Calculated properties

formula; space group; system; method; remark; volume [Å³/atom]; lab value
VCu; Pm-3m; -; HSE12; -; 13; -
Al2Ga2BP5; R3m; R3m atomic arrangement with 43% mixed pairs; r²SCAN; -; 19; -
U2Cr3Si; P6_3/mmc; -; r²SCAN; -; 15; -
Ir8Ni; I4/mmm; biaxially strained by +1% in the (110) plane; r²SCAN; -; 14; -
C28H16N2; C2/c; at 3 gigapascals; HSE06+D3; -; 9; C28H16N2 (C2/c) at ambient pressure: volume 10.38 Å³/atom (190 K, diffraction)
Ba3SrNi4O8; Imm2; -0.5% uniaxial strain along [001]; rigid-ion Morse (force field); doubtful: it relaxed to a cell whose proportions differ from the given one's by over 8%; 17; -
PuSi; Fm-3m; -; GGA-PBEsol; not the ground state; 23; PuSi (Pnma): volume 21.85 Å³/atom (diffraction)
Ba2SrP2O8; R-3m; -; HSE; -; 14; -
TiPtS2Se2; P-3m1; -; vdW-DF-cx; -; 20; -
ZrMoN2; P4/mmm; -; MACE-MPA-0 (machine-learned potential); -; 11; -
Ba2Pd3Bi3; Immm; -; r²SCAN; -; 29; -
Sn4Si3Ge; P3m1; biaxially strained by +1.5% in the (0001) plane; r²SCAN; -; 28; -
C18H10Cl2O2S2; P-1; -; r2SCAN+D3(BJ)-ATM; -; 11; volume 11.20 Å³/atom (130 K, diffraction)
Pb5HgSSe5; R3; -; GGA-PBEsol; -; 33; -
BaTaO3; Pm-3m; -; GGA-PBEsol; -; 14; -
Sc4RuAg3; P4/mmm; -; r²SCAN; -; 19; -
Zr3Ti3GaBi2; P-62m; biaxially strained by +2.4% in the (0001) plane; GGA-PBEsol; -; 21; -
Hf3RuRh2; P4/mmm; at 16 gigapascals; r²SCAN; -; 16; -
C12H12CrO6; R3; at 0.5 GPa; r2SCAN+D3(BJ); -; 9; C12H12CrO6 (R3) at ambient pressure: volume 10.30 Å³/atom (293 K, diffraction)
In2ScAl5N8; Cm; -; PET-OMAD-S (machine-learned potential); -; 12; -
CaNiO2; P4/mmm; at 8 GPa; rigid-ion Morse (force field); doubtful: it relaxed to a cell whose proportions differ from the given one's by over 8%; 11; -
HgZn6Se7; R3m; -; PET-OMat-S (machine-learned potential); -; 25; -
MoPdSe4; P21/c; -; GGA-PBEsol; -; 19; -
Cd3MgS2Te2; R3m; -; WC; -; 29; -